DFT results

As measured, unstrained CuCNS (Pbca) has a volume of 16.53 Å³/atom (diffraction).
Q: What does r²SCAN give for CuCNS [P63mc] (+0.5% biaxial strain in the (10-10) plane)?
A: The atomic volume is 17.0 Å³/atom.